| Formula | Symmetry | System | Theory | Result | lab value |
|---|---|---|---|---|---|
| Al$_{4}$Cu$_{15}$ | P4/mmm | +1.5% biaxial strain in the (001) plane | r2SCAN meta-GGA | lattice constant a 3.666 Å; lattice constant c 17.55 Å; density 7.470 g/cm³; mean distance to the nearest neighbour 2.527 Å; shortest distance from Cu to its first shell of neighbours 2.408 Å; longest distance from Cu to its first shell of neighbours 2.593 Å | - |
| PtNi | P-6m2 | - | DFT (PBEsol) | lattice constant a 2.685 Å; lattice constant c 4.184 Å; density 16.14 g/cm³; mean distance to the nearest neighbour 2.603 Å | - |
| α-cristobalite SiO$_{2}$ | - | - | DFT (PBEsol) | lattice constant a 5.046 Å; density 2.227 g/cm³; mean distance to the nearest neighbour 1.620 Å; shortest distance from O to its first shell of neighbours 1.620 Å; longest distance from O to its first shell of neighbours 1.620 Å | a = 4.96, c = 6.94 Å (α-cristobalite), density 2.26 g/cm³ (cristobalite, X-ray density, phase in fly ash sintered at 1200 C, X-ray diffraction) |
| Al$_{3}$Cu | C2/m | - | r2SCAN meta-GGA | lattice constant a 9.045 Å; lattice constant b 2.770 Å; lattice constant c 4.782 Å; density 4.085 g/cm³; mean distance to the nearest neighbour 2.658 Å; β of the conventional cell 101.4 ° | - |
| beta-BiI | C2/m | +3.6% biaxial strain in the (100) plane | r²SCAN+D3(BJ) | lattice constant a 14.36 Å; lattice constant b 4.535 Å; lattice constant c 11.00 Å; density 6.555 g/cm³; mean distance to the nearest neighbour 3.098 Å; shortest distance from Bi to its first shell of neighbours 3.055 Å | BiI (C2/m): a = 14.213, b = 4.423, c = 19.939 Å (single crystal, 295 K, single-crystal X-ray diffraction, on the paper's own axes) |
| SnGeS$_{2}$ | Pmn2$_{1}$ | - | rVV10 | lattice constant a 3.896 Å; lattice constant b 11.12 Å; lattice constant c 4.445 Å; density 4.407 g/cm³; mean distance to the nearest neighbour 2.577 Å | - |
| FeAg$_{5}$Si$_{2}$O$_{8}$ | C2 | - | PBE+U | lattice constant a 7.674 Å; lattice constant b 8.436 Å; lattice constant c 7.072 Å; β of the conventional cell 92.80 ° | - |
| TiHf$_{2}$O$_{6}$ | I4/mmm | at 8 GPa | DFT (PBEsol) | lattice constant a 3.480 Å; lattice constant c 14.77 Å; density 9.299 g/cm³; mean distance to the nearest neighbour 2.121 Å | - |
| Ge$_{3}$SnS$_{2}$Te$_{2}$ | P4/mmm | - | r2SCAN meta-GGA | lattice constant a 4.147 Å; lattice constant c 11.61 Å; density 5.455 g/cm³; mean distance to the nearest neighbour 2.859 Å; shortest distance from Te to its first shell of neighbours 2.851 Å; longest distance from Te to its first shell of neighbours 2.954 Å | - |
| L11 CuPt | - | - | DFT (PBE) | lattice constant a 2.734 Å; lattice constant c 12.98 Å; density 15.34 g/cm³; mean distance to the nearest neighbour 2.678 Å | a = 2.7, c = 12.9 Å (L1_1 (rhombohedral, ordered)); CuPt (hongshiite, R-3m): density 15.75 g/cm³ |
| CuCoMo$_{2}$ | Pmm2 | at 8 GPa | DFT (PBEsol) | lattice constant a 2.584 Å; lattice constant b 4.231 Å; lattice constant c 4.583 Å; density 10.42 g/cm³; mean distance to the nearest neighbour 2.565 Å; mean distance from the Co site to its 12 nearest neighbours 2.601 Å | - |
| Hf3NbN4 | C2/m | - | DFT (PBEsol) | lattice constant a 10.45 Å; lattice constant b 3.153 Å; lattice constant c 5.517 Å; density 12.72 g/cm³; mean distance to the nearest neighbour 2.213 Å; β of the conventional cell 100.4 ° | - |
| Zn$_{2}$NCl | P3m1 | +2% biaxial strain in the (0001) plane | PBE+D3(BJ) | lattice constant a 3.513 Å; lattice constant c 6.401 Å; density 4.375 g/cm³; mean distance to the nearest neighbour 2.068 Å; shortest distance from Cl to its first shell of neighbours 2.459 Å; longest distance from Cl to its first shell of neighbours 2.459 Å | - |
| AuAgCs$_{2}$Cl$_{6}$ | Fm-3m | - | DFT (PBEsol) | lattice constant a 10.16 Å; density 4.966 g/cm³; mean distance to the nearest neighbour 2.736 Å | a = 10.45 Å (diffraction) |
| PbTi$_{2}$Ba$_{3}$O$_{9}$ | Amm2 | at 4 GPa | DFT (PBE) | lattice constant a 4.110 Å; lattice constant b 17.32 Å; lattice constant c 5.767 Å; density 6.949 g/cm³; mean distance to the nearest neighbour 2.149 Å; shortest distance from Pb to its first shell of neighbours 2.055 Å | - |
| NbTa$_{5}$N$_{6}$ | P-62m | - | r2SCAN meta-GGA | lattice constant a 5.211 Å; lattice constant c 5.823 Å; density 13.12 g/cm³; mean distance to the nearest neighbour 2.087 Å | - |